First-principles data

Task: estimate the HSE06 result for CuIn₂AsS₂ (I4̄m2, no. 119).
Answer: electronic dielectric constant 8.56, n 2.93, linear birefringence 0.012, below-bandgap Fresnel reflectance 0.241 and electronic contribution to the polarizability 24.1 Å³ per formula unit

In experiments on CoF2 (P42/mnm), the refractive index is 1.524 (at 589 nm, middle principal value). In experiments on CoF2 (rutile, P42/mnm), the electronic permittivity is 2.25 (single crystal, in the basal plane, 300 K, infrared reflectivity).
Task: estimate the HSE06 result for fluorite-type cobalt difluoride.
Answer: electronic dielectric constant 2.62, n 1.62, linear birefringence 0.000, below-bandgap Fresnel reflectance 0.056 and electronic contribution to the polarizability 2.59 Å³ per formula unit